Simulation summary

Ir2Si2Th (space group P4/nmm) was studied in r2SCAN, where its bare intraband plasma frequency ħω_p equals 3.60 eV, its smallest principal value of unscreened ħω_p equals 1.80 eV, its lowest plasmon excitation energy equals 17.74 eV, its solar absorptance at zero transmittance equals 50 %, its VLT (10 nm film) equals 30 % and its bandwidth of hyperbolic dispersion equals 0.00 eV.

Ga4NiY (space group Cmcm) was studied in r2SCAN, where its bandwidth of hyperbolic dispersion equals 0.00 eV and its mean imaginary dielectric constant ε₂ due to interband transitions at wavelengths of 800 to 2500 nm equals 44.

CaO4SiZn (space group Cmcm) was studied in r2SCAN, where its hole effective mass along [100] equals 2.2 m_0, its hole effective mass along the c axis equals 3.1 m_0 and its effective hole mass parallel to b equals 42 m_0.

Within r2SCAN + spin-orbit coupling, C3H4KN9O3 (space group P-1) is found to have a SOC-induced valence-band spin splitting of 0.00 meV, a valence-band spin-splitting strength αv of 0.00 eV Å, a spin-splitting energy ΔE (CB) of 0.00 meV and a SOC-induced spin-splitting parameter α (conduction band) of 0.00 eV Å.

Within r2SCAN, ZrTaNb (space group I4mm) is found to have a real part of the dielectric function at 633 nm of -7.6 and an Im(ε) at 633 nm of 18.

Co2FeGd2 (space group Immm) was studied in r2SCAN, where its absorption cross section per particle volume (C_abs/V) for a small sphere immersed in water, 400 to 700 nm equals 15 μm²/μm³ and its absorption cross section per particle volume (C_abs/V) for a small sphere immersed in water, 700 to 1350 nm equals 5.4 μm²/μm³.

Within r2SCAN+rVV10 shifted to the HSE06 gap, AmBr6Cs2Li (space group Fm-3m) is found to have a static refractive index n(0) of 1.78, an electronic dielectric constant of 3.16, a RI at 589 nm of 1.83, a threshold energy for direct absorption of 1 per micrometer of 2.52 eV, a calculated onset energy in excess of the band gap Eg of 0.09 eV and a threshold energy for direct absorption of 10 per micrometer of 2.69 eV.

Within r2SCAN+rVV10, O3Sb2 (space group C2/m) is found to have a G of 14.1 GPa, a modulus of elasticity in tension of 36.3 GPa, a lateral contraction ratio ν of 0.29, a calculated density of 5.59 g/cm3, a modulus of hydrostatic compression of 22.6 GPa and a universal anisotropy factor AU of 11. Experimentally, O3Sb2 (Pccn) has a bulk modulus of 27 GPa (powder, high-pressure X-ray diffraction). Experimentally, O3Sb2 (orthorhombic, Pccn) has a density of 5.7 g/cm³ (approximate).

Within r2SCAN, Au2Ga5Mg4 (space group P2/m) is found to have an elastic modulus c11 of 132 GPa, an elastic modulus c12 of 46.7 GPa, an elastic modulus c13 of 62.9 GPa, an elastic modulus c22 of 78.4 GPa, an elastic modulus c23 of 38.0 GPa and an elastic modulus c33 of 132 GPa.

YNiRhSn (space group F-43m) was studied in HSE06, where its calculated bandgap energy equals 0.00 eV.

HO4RbSiSr (space group P2_1) was studied in r2SCAN, where its density-of-states mass of conduction electrons equals 0.47 m_0, its conduction band effective density of states Nc at 300 K equals 8.1e+18 cm⁻³, its energy of the next conduction band above the lowest one equals 1.32 eV, its hole effective mass mh* equals 3.1 m_0, its mh* (DOS) equals 7.2 m_0 and its NV (300 K) equals 4.8e+20 cm⁻³.

The 119Sn nuclear gamma resonance (NGR) spectrum of Al2Sn5Sr5 (space group C2/m) was studied in r2SCAN, where its average isomer shift relative to CaSnO3 or SnO2 equals 2.10 mm/s.

Y5Rh5Ga (space group Cmcm) was studied in r2SCAN, where its Ga-site Vzz equals 13.0 ×10²¹ V/m², its EFG asymmetry (Ga) equals 0.44, its absolute value of the nuclear quadrupole coupling constant of gallium equals 53.9 MHz and its highest-frequency Ga NQR line equals 27.8 MHz.

NiPt2Rb2S4 (space group Fmmm) was studied in HSE06, where its calculated lowest direct bandgap equals 2.12 eV, its calculated Eg (with SOC) equals 2.00 eV and its calculated spin-orbit-corrected direct band-gap energy equals 2.07 eV.

Within r2SCAN, Ge4LaY2 (space group Immm) is found to have a distance between nearest germanium atoms of 2.52 angstrom, a nearest-neighbour Y–Ge distance of 2.92 angstrom and a nearest-neighbour La–Ge distance of 3.23 angstrom.

Within r2SCAN, AuBaMg2Si (space group I4mm) is found to have a G of 30.5 GPa, a modulus of elasticity in tension of 77.1 GPa, a lateral contraction ratio ν of 0.26, a calculated density of 5.57 g/cm3, a modulus of hydrostatic compression of 54.2 GPa and a universal anisotropy factor AU of 0.24.

Within r2SCAN+rVV10, AcRbS2 (space group R-3m) is found to have a calculated bandgap energy of 3.15 eV.

InScZnZr (space group Pmmm) was studied in r2SCAN, where its Sc 3d electron count per atom (filled states) equals 1.9, its occupied Sc 3d band center relative to the Fermi level equals -1.59 eV, its Zr 4d electron count per atom (filled states) equals 3.4, its occupied Zr 4d band center relative to the Fermi level equals -1.63 eV, its Zn 3d electron count per atom (filled states) equals 9.9 and its occupied Zn 3d band center relative to the Fermi level equals -7.16 eV.

CEu2N2O2 (space group P-3m1) was studied in r2SCAN, where its ρ × λ (worst axis) equals 753 ×10⁻¹⁶ Ω m² and its transport spin polarization Pt equals 100 %.

Within r2SCAN, In(NO3)3 (space group Cc) is found to have a formation enthalpy of -0.53 eV/atom. Experiment gives In(NO3)3 (phase not stated) a formation enthalpy of -632 kJ/mol (298.15 K).

Within r2SCAN, B2GaRh5Sc2 (space group P4/mbm) is found to have a ρ × λ (worst axis) of 43.2 ×10⁻¹⁶ Ω m².

Within r2SCAN, BaO4Te (space group P2_1/c) is found to have an elastic modulus c11 of 91.4 GPa, an elastic modulus c12 of 37.6 GPa, an elastic modulus c13 of 48.4 GPa, an elastic modulus c22 of 124 GPa, an elastic modulus c23 of 37.4 GPa and an elastic modulus c33 of 115 GPa.

ordered TiPdAuIn0.5Al0.5 (space group P-4m2) was studied in r2SCAN, where its Pd-site Vzz equals 2.82 ×10²¹ V/m², its EFG asymmetry (Pd) equals 0.87, its absolute value of the nuclear quadrupole coupling constant of palladium equals 44.9 MHz, its highest-frequency Pd NQR line equals 12.1 MHz, its In-site Vzz equals 3.48 ×10²¹ V/m² and its EFG asymmetry (In) equals 0.00.

AlCu5Pd2 (space group Pbam) was studied in r2SCAN, where its formation enthalpy equals -0.28 eV/atom.

Cu2Ge2Sc (space group P4/nmm) was studied in r2SCAN, where its calculated bandgap energy equals 0.00 eV.

Within r2SCAN, Hf3RuZn2 (space group P4/mmm) is found to have a Ru-site Vzz of -2.78 ×10²¹ V/m², an EFG asymmetry (Ru) of 0.00, an absolute value of the nuclear quadrupole coupling constant of ruthenium of 30.9 MHz, a highest-frequency Ru NQR line of 9.27 MHz, a Zn-site Vzz of 1.34 ×10²¹ V/m² and an EFG asymmetry (Zn) of 0.00.

Within r2SCAN+rVV10, AgNbRb2Se4 (space group Fddd) is found to have a bulk/shear modulus ratio of 2.19, a vl of 2.64 km s⁻¹, a shear wave velocity of 1.40 km s⁻¹, an average speed of sound of 1.57 km s⁻¹, a T_Debye of 148 K and a lower limit of lattice thermal conductivity of 0.30 W/m·K.

Within r2SCAN+rVV10, Ca2Mg2Bi3 (space group C2/m) is found to have a nearest-neighbour Mg–Bi distance of 2.89 angstrom and a nearest-neighbour Ca–Bi distance of 3.22 angstrom.

Cu13Zn3 (space group P-6m2) was studied in r2SCAN, where its formation enthalpy equals -0.06 eV/atom.

EuSr2Tl3 (space group P4/mmm) was studied in r2SCAN, where its ρ × λ (worst axis) equals 17.1 ×10⁻¹⁶ Ω m².

Within r2SCAN, AuGeP (space group C2) is found to have a calculated lowest direct bandgap of 0.95 eV and a calculated Eg (with SOC) of 0.39 eV.

CaNbO6V (space group P-31c) was studied in r2SCAN shifted to the HSE06 gap, where its static refractive index n(0) equals 2.26, its electronic dielectric constant equals 5.11, its RI at 589 nm equals 2.38, its optical anisotropy Δn in the long-wavelength limit equals 0.228, its birefringence Δn at 589 nm equals 0.278 and its Abbe no. equals 13.